Calculated properties

sulvanite NbCu3Se4, on the r2SCAN structure | an optimally tuned hybrid with spin-orbit coupling | theoretical minimum direct energy gap 3.00 eV; vs measured: smallest direct gap = 2.45 eV (powder, optical absorption)
TiCl4 (space group P21/c) | r2SCANh | theoretical minimum direct energy gap 4.59 eV
vacancy-ordered double perovskite SnCs2I6 | r2SCAN0 | theoretical minimum direct energy gap 1.90 eV
K2Te (space group Fm-3m), on the r2SCAN+rVV10 structure | HSE06 | theoretical minimum direct energy gap 3.05 eV
Tl2O (space group R-3m) | MS2 | theoretical minimum direct energy gap 0.54 eV
monoclinic Ga2O3, on the r2SCAN structure | mTASK | theoretical minimum direct energy gap 4.18 eV; vs measured: smallest direct gap = 4.9 eV (β, ARPES)
CdTm2S4 (space group Fd-3m), on the r2SCAN structure | G₀W₀@HSE06 (remark: 4f levels left out) | theoretical minimum direct energy gap 2.99 eV; vs measured: band gap = 2.4 eV (spinel)
CoB (space group Pnma) | PBE0 | theoretical minimum direct energy gap 0.54 eV
CaC2-type BaC2 | HSE06+D3 | theoretical minimum direct energy gap 3.36 eV
KH3Se2O6 (space group Pbcn), on the r2SCAN+rVV10 structure | PBE0 | theoretical minimum direct energy gap 6.84 eV; vs measured: optical gap = 4.88 eV (single crystal, 293 K, optical absorption edge)
ZnB12O14(OH)10 (space group P21/c), on the r2SCAN+rVV10 structure | CAM-B3LYP | theoretical minimum direct energy gap 11.05 eV
Tl2BiP2S7 (space group C2/c), on the r2SCAN+rVV10 structure | r2SCAN0 | theoretical minimum direct energy gap 3.73 eV
hashemite (CrBaO4), on the r2SCAN structure | mBJ | theoretical minimum direct energy gap 3.54 eV; vs measured: band gap = 2.63 eV (powder, UV-visible diffuse reflectance)
Ga2Sn2S5 (space group Pna21), on the r2SCAN structure | r2SCANh | theoretical minimum direct energy gap 2.51 eV
monoclinic WO3 (space group P21/c), on the r2SCAN structure | DD-RSH-CAM with spin-orbit coupling | theoretical minimum direct energy gap 3.69 eV; vs measured: smallest direct gap = 3.5 eV (direct optical gap, photoelectrochemical)
C (space group Fd-3m) | PBE | theoretical minimum direct energy gap 5.59 eV; vs measured: smallest direct gap = 7.3 eV (diamond, Γ25'v to Γ15c)
NiPS3 (space group C2/m), on the r2SCAN+rVV10 structure | B3LYP | theoretical minimum direct energy gap 3.08 eV; vs measured: optical gap = 1.6 eV (monoclinic)
Pb4B2O10S (space group P21/c) | HSEsol | theoretical minimum direct energy gap 4.29 eV; vs measured: band gap = 4.03 eV (monoclinic)
NaGe3P3 (space group Pmc21), on the r2SCAN structure | B3LYP | theoretical minimum direct energy gap 2.55 eV
rock-salt BaO | LAK | theoretical minimum direct energy gap 2.51 eV; vs measured: smallest direct gap = 3.98 eV (NaCl type, single crystal, 2 K, direct gap at X point)
claudetite (As2O3) (space group P21/c) | PBE0 | theoretical minimum direct energy gap 6.34 eV; vs measured: band gap = 4.0 eV (monoclinic)
BeBr2 (space group Ibam) | PBE0 | theoretical minimum direct energy gap 7.24 eV
zircon-type YAsO4 (space group I41/amd), on the r2SCAN structure | DD-r2SCANH with spin-orbit coupling | theoretical minimum direct energy gap 7.78 eV
PbTlI3 (space group Cmcm), on the r2SCAN+rVV10 structure | B3LYP | theoretical minimum direct energy gap 3.21 eV; vs measured: band gap = 2.3 eV